DFT results

Formula; Symmetry; Case; Method; Magnetic moment [Bohr magnetons per atom]; measured
double perovskite Ca2FeMoO6; -; -; PBE+U; 0.0; saturation moment per atom 0.37 μB (monoclinic double perovskite, ceramic, SQUID magnetometry)
Mn2PtNi5; P4/mmm, tetragonal; [100] axis strained by -3%, remaining dimensions unchanged; PBEsol; 1.1; -